Calculated properties

When C1 Ge3 Pb2 (Imm2) is calculated with r²SCAN, the softest optical mode frequency at q = 0 (negative if unstable) is 23.84 1/cm.

We ran GGA-PBEsol on AlGaSi2O6 (P31m) (remark: doubtful) and found that its conduction-band effective mass is 0.41 m0.

We ran r²SCAN on Hf2 Pt3 Sc1 (P4/mmm) and found that its theoretical energy band gap is 0.00 eV.

When HfS3 (P21/m) (+2% uniaxial strain along [100]) is calculated with rVV10, the elastic strain energy is 2.505 meV/atom and the uniaxial stress (tension positive) is 1.843 GPa.

We ran r²SCAN on Ba4SnSiSe8 (Pm) (on the lattice of Ba4SnSiS8) and found that its softest optical mode frequency at q = 0 (negative if unstable) is 42.30 1/cm, its mean high-frequency relative permittivity is 5.772 and its n∞ (orientational average) is 2.402.

We ran r²SCAN on Cd2 O1 S1 (P3m1) (at p = 1 GPa) (remark: without LO-TO splitting) and found that its top zone-centre optical mode is 426 1/cm.

We ran PET-OMat-S (machine-learned potential) on Au2 Nb3 (I4/mmm) (uniaxial strain ∥ [100]: +3%) and found that its volume is 18.2 Å3/atom. In the lab, unstrained Au2 Nb3 (I4/mmm) shows a volume of 17.34 Å³/atom (diffraction).

We ran HSE on La2CdCu (P4/mmm) and found that its softest optical mode frequency at q = 0 (negative if unstable) is 72.33 1/cm.

We ran HSE on Ge3 Sb2 Se1 Te5 (R3m) and found that its theoretical energy band gap is 0.00 eV.

We ran GGA-PBEsol on Ge2 O6 Ti1 (P-31m) and found that its elastic Debye temperature θD is 776.2 K.

We ran HSE on Al3 Cu3 Nb1 Ta1 (P4mm) (ε_biax = -3% in the (001) plane) and found that its softest optical mode frequency at q = 0 (negative if unstable) is 111.0 1/cm.

We ran PET-MAD-S 1.6 (machine-learned potential) on Al2 Cu2 Rh1 (P3m1) (remark: without LO-TO splitting) and found that its top zone-centre optical mode is 378 1/cm.

When Br2 I1 Na1 (C2/m) is calculated with PET-OMat-S (machine-learned potential), the volume is 39.7 Å3/atom.

We ran PBEsol+D3(BJ) on ordered GaP0.75As0.25 (P3m1) ((11-20) in-plane biaxial strain of +1%, no out-of-plane cell relaxation) and found that its elastic strain energy is 2.699 meV/atom and its avg. in-plane stress (+ = tension) is 2.055 GPa.

When manganese disilicide (MnSi2) (Fm-3m) is calculated with SCAN, the net spin moment is 0.71 μB/atom.

We ran GGA-PBEsol on Cl1 In1 O3 Sr2 (P4/nmm) (at the lattice parameters of Ba2InO3Cl) (remark: without LO-TO splitting) and found that its top zone-centre optical mode is 608 1/cm.

We ran HSE on rhodium monoboride (RhB) (I4/mmm) and found that its average DOS within approximately ±0.4 eV of the Fermi level is 0.239 states/eV per atom and its highest Γ-point phonon frequency of the simulation cell is 697.3 1/cm.

We ran r²SCAN on Al1 Au1 Zr1 (P63/mmc) and found that its volume is 18.4 Å3/atom.

We ran r2SCAN+D3(BJ)-ATM on Ac2PH2Br (P-3m1) and found that its theoretical energy band gap is 1.96 eV.

We ran r²SCAN on hexagonal Sc3In (P63/mmc) (remark: doubtful) and found that its ab-plane electron-phonon resistivity at room temperature is 103.5 μΩ-cm, its 300 K lattice-scattering resistivity along c is 121.3 μΩ-cm, its electron-phonon mass enhancement parameter λ is 0.680 and its electron MFP at room temperature is 1.414 nm.

We ran rev-vdW-DF2 on Hf3 Se4 Te2 (P-3m1) and found that its formation energy per atom is -1.25 eV atom⁻¹.

When CsAuCdSe2 (Cmme) (-0.75% biaxial strain in the (001) plane) is calculated with r²SCAN, the theoretical smallest valence-to-conduction band gap at the same k-point is 2.536 eV.

When K3Au3H4F2 (Cm) is calculated with GGA-PBEsol (remark: doubtful), the conduction-band effective mass is 0.60 m0.

When Co2 Ga2 Ge1 (P-3m1) is calculated with r²SCAN, the ab-plane electron-phonon resistivity at room temperature is 11.53 μΩ-cm, the 300 K lattice-scattering resistivity along c is 17.47 μΩ-cm, the electron-phonon mass enhancement parameter λ is 0.236 and the electron MFP at room temperature is 8.525 nm.